Calculated properties

When cubic LuRu3C (Pm-3m, No. 221) is calculated with DFT-r2SCAN, the enthalpy of formation is -0.28 eV/atom.

We ran DD-r2SCANH with spin-orbit coupling on hexagonal SrBe3O4 (P-62c, No. 190) and found that its computed Eg is 7.40 eV.

When orthorhombic NaScTiO4 (Pnma, No. 62) is calculated with DD-r2SCANH, the computed Eg is 4.92 eV.

When Lu2Ni2I (P63/mmc) is calculated with r2SCAN+rVV10, with faces that a learned potential relaxed and DFT didn't, the energy of formation of a 5 nm nanocrystal based on surface slabs optimised with an ML potential instead of DFT is -0.519 eV/atom.

When Rb3Cu4Se4 (C2/m) is calculated with DFT-PBE, the crystal density is 4.74 g cm⁻³, the atomisation energy per atom is 3.07 eV/atom and the density of states at the Fermi level is 0.32 per eV per atom.

We ran DFT-r2SCAN on tetragonal PaON (P4/nmm, No. 129) and found that its r2SCAN electronic dielectric constant is 8.06.

When Si: the Si(001) surface with 1 B, 2 Cl and 1 H added, structure a29cde is calculated with PBEsol, the E − E_start is -0.91 eV.

We ran PBE on Os3Ge/Os(0001) (ε = −2%, T = 100 °C) and found that its d-band center εd is -1.82 eV, its energy change of the most favourable swap with the second atomic layer is 1.88 eV, its E_ads,CO is -1.81 eV and its θ(CO) is 0.50 ML.

When Lu2CdSe4 (P2/c) is calculated with r2SCAN+rVV10, the enthalpy of formation is -1.67 eV/atom.

When orthorhombic ordered Mg0.5Zn0.5F2 (Cmmm, No. 65) is calculated with DFT-r2SCAN, the net spin moment is 0.00 Bohr magnetons per atom.

When SrAl4 (body-centred tetragonal, I4/mmm) is measured, the work function is 3.05 eV (film, (001) face, UPS secondary electron cutoff). When tetragonal SrAl4 (100) (I4/mmm, No. 139) is calculated with r2SCAN+rVV10, the workfunction is 3.72 eV.

When tetragonal Mg2Pt (I4/mcm, No. 140) is calculated with DFT-r2SCAN, the V/N is 18.7 Å³ per atom.

We ran r2SCAN energies of spin-polarised determinants on the diamond NV⁻ colour centre with germanium in the cap position, silicon in the side position and strain components of −1%, +2% and −1.5% and found that its E_singlet − E_triplet is 0.079 eV.

When PbO2 (P-3m1) is calculated with DD-RSH-CAM with spin-orbit coupling, the computed energy by which the lowest direct gap exceeds the band gap with the DD-RSH-CAM functional is 0.22 eV.

When ZnTe, doped with 10^16.7 cm⁻³ Cu, grown at 900 °C with anion share 0.75 is calculated with HSE (33% exact exchange) with PBEsol spin-orbit shift, the thermal ionisation energy of the acceptor is 0.0978 eV.

When Ba2Mg4Bi3Sb (P3m1) is calculated with DFT-HSE06, the computed Eg is 1.22 eV.

As measured, ZnSO4·H2O (C2/c) has a volume of 9.83 Å³/atom (diffraction). We ran DFT-r2SCAN on monoclinic ZnSO4·H2O (C2/c, No. 15) and found that its V/N is 9.8 Å³ per atom.

We ran RPBE on Pt3Au/Ir(111) at 400 °C and 10000 Pa and found that its energy change of the most favourable swap with the second atomic layer is 0.81 eV, its O + H barrier height is 0.87 eV and its forward activation energy of the OH + H step is 0.29 eV.

We ran DFT-PBE on the F-Si(CH2)-CH2-Si-Cl surface dimer at ε = +1.5% and found that its strain and steric energy is 1.62 eV per dimer and its ionisation energy I is 5.35 eV.

When trigonal KAlSbH (P3m1, No. 156) is calculated with r2SCAN+rVV10, the crystal density is 3.19 g cm⁻³, the energy relative to competing phases is -61 meV per atom and the atomisation energy per atom is 2.91 eV/atom.

When hexagonal LiNbTe2 (0001) (P63/mmc, No. 194) is calculated with r2SCAN+rVV10, the ionization potential is 2.48 eV.

When 10^17.65 cm⁻³ P-doped ZnTe from growth at 450 °C and anion share 0.35 is calculated with HSE (33% exact exchange) defect and phase energies in mass action, the supersaturation of the dopant is -0.0401 eV.

When 10^19 cm⁻³ Cd-doped GaSb from growth at 525 °C and anion share 0.91 is calculated with HSE (33% exact exchange) defect energies in mass action, the log10 of the hole concentration in cm⁻³ is 19.00, the log10 of the compensating charge density in cm⁻³ is 14.87, the log₁₀ of the solute saturation concentration in cm⁻³ is 19.79 and the supersaturation of the dopant is -0.288 eV.

When tetragonal BaIrGa (P4/nmm, No. 129) is calculated with DFT-r2SCAN, the enthalpy of formation is -0.56 eV/atom.

When monoclinic Bi5SbO8(PO4)2 (P2, No. 3) is calculated with r2SCAN+rVV10, the net spin moment is 0.00 Bohr magnetons per atom.

When tetragonal Y2RuGa (P4/mmm, No. 123) is calculated with r2SCAN+rVV10, the V/N is 21.0 Å³ per atom.

We ran DFT-HSE06 on monoclinic K3RhBr6 (P21/c, No. 14) and found that its computed minimum direct band gap is 3.14 eV.

When trigonal SrHgP2S6 (P312, No. 149) is calculated with r2SCAN+rVV10, the net spin moment is 0.00 Bohr magnetons per atom.

We ran PBEsol against the same mixture on orthorhombic YTi6Rh3 (Cmcm, No. 63) (compare: mixture) and found that its E(compound) − E(competing-phase mixture) in PBEsol is 30 meV per atom.

We ran r2SCAN+D4 on orthorhombic WOS2 (C2221, No. 20) and found that its enthalpy of formation is -0.92 eV/atom.

When NaAs4O6Cl (P6/mmm) is calculated with DFT-HSE06, the computed Eg is 4.53 eV.

We ran the study of doping limits (r2SCAN, against HSE06's band edges) on monoclinic Cu2SiS3 (Cc) and found that its p-type Fermi-level pinning energy above the valence-band maximum is -0.39 eV and its n-type doping limit below the CBM is 1.24 eV.